Simulation summary

DFT (PBEsol) predicts that Sc<sub>2</sub>HfO in P6<sub>3</sub>/mmc, no. 194 has a N(E) within ~0.2 eV of E<sub>F</sub> of 0.777 states/eV per atom, a Voigt–Reuss–Hill shear modulus of 68.26 GPa, a Young's modulus (Voigt–Reuss–Hill average) of 170.5 GPa, a C<sub>11</sub> of 218.0 GPa, a C<sub>12</sub> of 65.19 GPa and a C<sub>13</sub> of 56.54 GPa.
r2SCAN meta-GGA gives MgHg5Se4Te2 in P3m1 (+2% biaxial strain in the (0001) plane) a volume of 31.8 Å^3/atom.
r2SCAN meta-GGA gives Sr4Te2BrCl3 in Cm a lattice parameter a of 18.39 angstrom, a cell parameter along the b axis of 4.825 angstrom, a lattice parameter c of 8.365 angstrom, a mass density of 3.977 g cm⁻³, an average nearest-neighbour interatomic distance of 3.055 angstrom and a β (conventional cell) of 117.0 °.
DFT (PBEsol) predicts that Ra<sub>3</sub>SrTe<sub>4</sub> in Cmmm, no. 65 (remark: doubtful) has an electron band mass of 0.38 m_0.
Experimentally, ZrO2 (Fm-3m) has a volume of 10.99 Å³/atom (diffraction). r2SCAN meta-GGA gives cubic ZrO<sub>2</sub> a volume of 11.0 Å^3/atom.
optB88-vdW gives KBiTe<sub>2</sub> in R3m, no. 160 (at 3 GPa) a calculated minimum direct band gap of 1.362 eV.
HSE06 hybrid DFT predicts that TaO in R-3m (at 16 GPa) has a N(E) within ~0.2 eV of E<sub>F</sub> of 0.342 states/eV per atom and a Fermi velocity averaged over the Fermi surface of 9.755 10⁵ m/s.
r2SCAN meta-GGA gives CsKPdH<sub>2</sub> in R3m, no. 160 a volume of 29.3 Å^3/atom.
r2SCAN meta-GGA gives ordered Ti<sub>0.5</sub>Zr<sub>1.5</sub>Pd in P4mm, no. 99 a lattice parameter a of 3.268 angstrom, a lattice parameter c of 10.68 angstrom, a mass density of 7.778 g cm⁻³, an average nearest-neighbour interatomic distance of 2.847 angstrom and a Ti–neighbour distance averaged over the 14 closest atoms of 3.055 angstrom.
HSE06 hybrid DFT predicts that TaMoInC in P-3m1, no. 164 has a N(E) within ~0.2 eV of E<sub>F</sub> of 0.413 states/eV per atom.
MS-B86bl gives BaCa2LaNi in P4/mmm (remark: doubtful: it includes the strain energy of another functional's geometry) a formation energy of -0.03 eV/atom.
PET-OMat-S (machine-learned potential) predicts that AlBN<sub>2</sub> in P-4m2, no. 115 (at 10 GPa) has a volume of 7.9 Å^3/atom.